Q: What does r²SCAN give for wurtzite CdO (P63mc)?
A: The calculated minimum direct band gap is 0.160 eV.
Experimentally, CdO (Fm-3m) has a smallest direct gap of 2.28 eV (100 K, thermoreflectance).

Task: estimate the GGA-PBEsol result for FePd3B4 (Cm).
Answer: density of states within about 0.2 eV of the Fermi energy 0.315 states/eV per atom

Task: estimate the PET-OMat-S (machine-learned potential) result for ordered GeS₀.₃₇₅Se₀.₆₂₅ (#12) (under an applied pressure of 1.5 GPa).
Answer: cell volume per atom 21.2 Å3/atom

Task: estimate the PBE+D3 result for GaZn2 (I4/mmm).
Answer: cell volume per atom 15.5 Å3/atom

Q: What does GGA-PBEsol give for Ta₃Ni₈Al intermetallic (#160)?
A: The cell volume per atom is 12.3 Å3/atom.

Task: estimate the PBE+U result for Li₃Mn₅Ag₄O₁₂ (lithium manganese silver oxide) (#12).
Answer: formation energy per atom -1.59 eV/atom

Q: What does GLLB-SC give for ZrGeO₄ (zirconium germanate) (#115) (under an applied pressure of 3 GPa)?
A: The effective mass of electrons is 0.33 m₀.

Q: What does GGA-PBEsol give for Hf₂NbCN₂ (#71)?
A: The mass per unit volume is 11.99 g/cm3, the mean nearest-neighbour distance is 2.224 angstrom, the lattice parameter a is 3.182 angstrom, the cell length b is 4.447 angstrom, the cell parameter along the c axis is 9.589 angstrom and the average nearest-neighbor distance at the 6-coordinate Hf site is 2.237 angstrom.

Q: What does PET-OMat-S (machine-learned potential) give for Ge₃Hf₃N₈ (#5)?
A: The Voigt–Reuss–Hill shear modulus is 40.25 GPa, the Young's modulus (Voigt–Reuss–Hill average) is 108.7 GPa, the VRH Poisson's ratio is 0.350, the longitudinal sound speed in the polycrystalline material is 4.664 km s⁻¹, the transverse wave speed c_T in a polycrystalline solid is 2.238 km s⁻¹ and the Debye temperature Θ_D from the average sound velocity is 320.5 K.

Q: What does PET-OMAD-S (machine-learned potential) give for TiMo₇ intermetallic (#10) (remark: without LO-TO splitting)?
A: The highest-frequency Γ mode without LO–TO splitting is 275 1/cm.

Task: estimate the GGA-PBE result for L10 NiZn (#123) ((001) biaxial strain, ε = -0.8%).
Answer: lowest zone-center optical phonon frequency (negative if imaginary) 205.4 1/cm

Q: What does GGA-PBE give for Ba₂SnTiO₆ (barium tin titanium oxide) (#123) (+1.5% shear deformation between [100] and [001])?
A: The effective mass of electrons is 0.38 m₀.

Q: What does rev-vdW-DF2 give for In₂PI (#160) (fixed In₂PBr cell)?
A: The calculated minimum direct band gap is 1.095 eV.

Task: estimate the rSCAN result for Hf₂TiNbN₄ (hafnium titanium niobium nitride) (#31) ((001) biaxial strain, ε = -1%).
Answer: calculated E_g 0.00 eV

Q: What does PET-MAD-S 1.6 (machine-learned potential) give for wurtzite lithium chloride (+1.5% shear deformation between [0001] and [11-20]) (remark: without LO-TO splitting)?
A: The highest-frequency Γ mode without LO–TO splitting is 371 1/cm.
Experimentally, LiCl (Fm-3m) has a highest zone-centre phonon of 201 cm⁻¹ (film, far-infrared transmission).

Task: estimate the GGA-PBE result for LiBS₂ (lithium metathioborate) (#122).
Answer: calculated minimum direct band gap 2.518 eV

Task: estimate the LDA result for SiO₂ (silica) (#180) (remark: doubtful: it includes the strain energy of another functional's geometry).
Answer: ΔE relative to P1 -37.17 meV per atom

Q: What does LDA give for In₃GaSe₂S₂ (#156) (+3% biaxial (0001) strain at constant perpendicular cell length) (remark: doubtful: the gap is so narrow that the bands may be inverted)?
A: The hole effective mass m_h* harmonically averaged over directions is 0.280 m₀.

Q: What does GGA-PBEsol give for GaVC₂ (gallium vanadium carbide) (#8) ((001) biaxial strain, ε = +1.5%)?
A: The hole effective mass m_h* harmonically averaged over directions is 1.555 m₀, the strain-induced change in total energy is 4.342 meV per atom and the average in-plane stress (tensile positive) is 3.906 GPa.

Q: What does HSE03 give for zinc-blende Si₀.₅Ge₀.₅ (#216)?
A: The calculated minimum direct band gap is 2.415 eV.

Task: estimate the PBE+D3(BJ) result for ZrSSe (#11) (fixed SnSSe cell).
Answer: calculated minimum direct band gap 0.635 eV

Q: What does GGA-PBEsol give for NbWNiSi₆ (niobium tungsten nickel silicide) (#107) (fixed NbWMoSi₆ cell)?
A: The calculated E_g is 0.00 eV.

Task: estimate the GGA-PBEsol result for LiPdGa₂ intermetallic (#225) (remark: without LO-TO splitting).
Answer: highest-frequency Γ mode without LO–TO splitting 365 1/cm

Q: What does PET-OMAD-S (machine-learned potential) give for GaAlAsSb (#160) (+1.5% uniaxial strain parallel to [0001])?
A: The strain-induced change in total energy is 1.730 meV per atom and the σ (uniaxial, tension positive) is 1.443 GPa.

Task: estimate the GGA-PBEsol result for LiAgFeTe₂ (lithium silver iron telluride) (#12) (under an applied pressure of 6 GPa) (remark: not the ground state).
Answer: change in cell volume -12.64 %

Task: estimate the GGA-PBE result for a two-dimensional crystal of Pt₂SSe₂Te (remark: doubtful).
Answer: VBM depth below vacuum 5.04 eV

Q: What does r²SCAN give for Mo2GaC MAX phase (P63/mmc) (-3.6% biaxial strain in the (11-20) plane, other dimensions held)?
A: The density of states within about 0.2 eV of the Fermi energy is 0.488 states/eV per atom, the strain-induced change in total energy is 58.42 meV per atom and the average in-plane stress (tensile positive) is -21.44 GPa.

Task: estimate the GGA-PBE result for TiZr₂VSi₄ (titanium zirconium vanadium silicide) (#25).
Answer: cell volume per atom 16.0 Å3/atom

Task: estimate the GGA-PBE result for CdGaS₂Cl (#10).
Answer: effective mass of electrons 0.22 m₀

Task: estimate the PET-OMAD-S (machine-learned potential) result for orthorhombic iron tetraboride ((010) biaxial strain, ε = -1.5%).
Answer: cell volume per atom 6.9 Å3/atom
Experimentally, unstrained FeB4 (Pnnm) has a volume of 7.28 Å³/atom (diffraction).

Task: estimate the LDA result for Sc₂InN₃ (scandium indium nitride) (#12).
Answer: mass per unit volume 5.997 g/cm3, mean nearest-neighbour distance 2.204 angstrom, lattice parameter a 10.54 angstrom, cell length b 3.185 angstrom, cell parameter along the c axis 9.039 angstrom and β (conventional cell) 115.7 deg

Task: estimate the PET-OMat-S (machine-learned potential) result for Zr₂VRu₃Si₃ (zirconium vanadium ruthenium silicide) (#38).
Answer: Voigt–Reuss–Hill shear modulus 94.22 GPa and Young's modulus (Voigt–Reuss–Hill average) 242.1 GPa